Simulation summary

When α-SSn (at 1.5 GPa) is calculated with r2SCAN+rVV10, the volume is 23.5 Å³/atom. Experimentally, SSn (Pnma) at ambient pressure has a volume of 24.19 Å³/atom (diffraction).